MACE-MPA-0 (machine-learned potential) predicts that Bi₂Yb₄O [I4/mmm] has a volume of 26.6 Å³ per atom.

r²SCAN+rVV10 gives Pb₃O₄ [Pbam] (-0.5% biaxial strain in the (001) plane) a volume of 16.3 Å³ per atom. As measured, unstrained Pb3O4 (P42/mbc) has a volume of 18.20 Å³/atom (293 K, diffraction).

r2SCAN predicts that Ag₄Au₃Sr₂ [Fmmm] (+1.5% uniaxial strain along [001]) has a volume of 21.9 Å³ per atom.

optB88-vdW predicts that inverse perovskite SnCa₃O (at 2 GPa) has a volume of 21.6 Å³ per atom. As measured, SnCa3O (Pm-3m) at ambient pressure has a volume of 22.59 Å³/atom (diffraction).

r²SCAN-L gives NbAlF3 [Pm-3m] a volume of 15.5 Å³ per atom.

MACE-MPA-0 (machine-learned potential) gives PtCo [R-3m] (at 9 GPa) a volume of 13.2 Å³ per atom. Experimentally, PtCo (P4/mmm) at ambient pressure has a volume of 13.34 Å³/atom (diffraction).

r2SCAN predicts that Au2Pb [Fd-3m] (-1.5% biaxial strain in the (001) plane) has a volume of 21.5 Å³ per atom. When unstrained Au2Pb (Fd-3m) is measured, the volume is 20.75 Å³/atom (diffraction).

LC-ωPBE gives Al₂SbBi [P-4m2] a volume of 29.1 Å³ per atom.

PBEsol predicts that Ge₃Si₃N₈ [R3] (+0.75% biaxial strain in the (0001) plane) has a volume of 10.6 Å³ per atom.

PBEsol gives Al₂GaN₃ [P3m1] a volume of 10.8 Å³ per atom.

r2SCAN predicts that Zr₆Hf₂ON [Fm-3m] (-0.5% uniaxial strain along [110]) has a volume of 18.7 Å³ per atom.

PBEsol gives PbHfS3 [R3c] a volume of 23.3 Å³ per atom. When PbHfS3 (Pnma) is measured, the volume is 23.40 Å³/atom (diffraction).

PET-OMat-S (machine-learned potential) predicts that Ag₄TeO₄S [P2₁3] (at 20 GPa) has a volume of 13.8 Å³ per atom.

PBEsol predicts that MgRbCsH₄ [Cmcm] has a volume of 17.9 Å³ per atom.

PET-MAD-S 1.6 (machine-learned potential) gives In₆ZnBa [P4/mmm] a volume of 27.5 Å³ per atom.

PET-OMAD-S (machine-learned potential) predicts that SnAuZr [P6₃mc] has a volume of 20.2 Å³ per atom.

PET-MAD-S 1.6 (machine-learned potential) gives TlCdCsP₂ [C2/m] a volume of 32.1 Å³ per atom.

LDA gives K₂Te₅ [C2/m] a volume of 34.5 Å³ per atom.

PET-OMAD-S (machine-learned potential) predicts that Si₅S₆ [C2/m] (-0.8% uniaxial strain along [100]) has a volume of 16.8 Å³ per atom.

r2SCAN gives La4Tl3 [R-3] a volume of 31.9 Å³ per atom.

PBEsol predicts that HfOS [P2₁3] has a volume of 15.0 Å³ per atom.

vdW-DF2 gives CoMgGe [P4/nmm] a volume of 16.6 Å³ per atom.

PBEsol predicts that β-Ti3Au [Pm-3n] has a volume of 16.0 Å³ per atom. Experiment gives Ti3Au (Pm-3n) a volume of 16.54 Å³/atom (diffraction).

r2SCAN gives In4AlN4As [R3m] (+1.2% uniaxial strain along [0001]) a volume of 16.7 Å³ per atom.